First-principles data

Crystal  Space group  Case  Functional  Remark  Result  measured
La3SbBi2  P-3m1  -  DFT-PBEsol  -  mean density of states in a window of roughly ±0.2 eV centred on EF 0.156 states/eV per atom  -
trigonal ordered SnSe1.5Te0.5  P3m1  -  r2SCAN+rVV10  -  formation enthalpy -0.35 eV per atom  -
VRhZn  P4/nmm  -3% biaxial strain in the (001) plane, other dimensions held  PET-OMAD-S (machine-learned potential)  -  E_strained − E_unstrained 31.43 meV per atom; avg. in-plane stress (+ = tension) -13.77 GPa  -
SrTlAlTeSe3  Aem2  -  DFT-r2SCAN  doubtful  mean high-frequency relative permittivity 8.713; isotropically averaged refractive index n(λ → ∞) 2.952  -
MgV2O6  C2/m  -1.6% biaxial strain in the (010) plane  r2SCANh  -  mean atomic volume 12.4 Å³ per atom  unstrained MgV2O6 (C2/m): volume = 11.28 Å³/atom (diffraction)
monoclinic Mg2Sc2MoWO8  C2/m  at 5 GPa  DFT-PBEsol  not the ground state  computed electronic band gap 0.00 eV  -
Ba2TiSnO6  Fm-3m  -  SevenNet-l3i5 (machine-learned potential)  doubtful: the cell and its end members may not have kept one structure  BaSnO3–BaTiO3 mixing energy (Pm-3m endmembers as reference) -13.50 meV per atom  -
Mg2Pd3Sb  C2/m  -  DFT-r2SCAN  -  mean density of states in a window of roughly ±0.4 eV centred on EF 0.328 states/eV per atom  -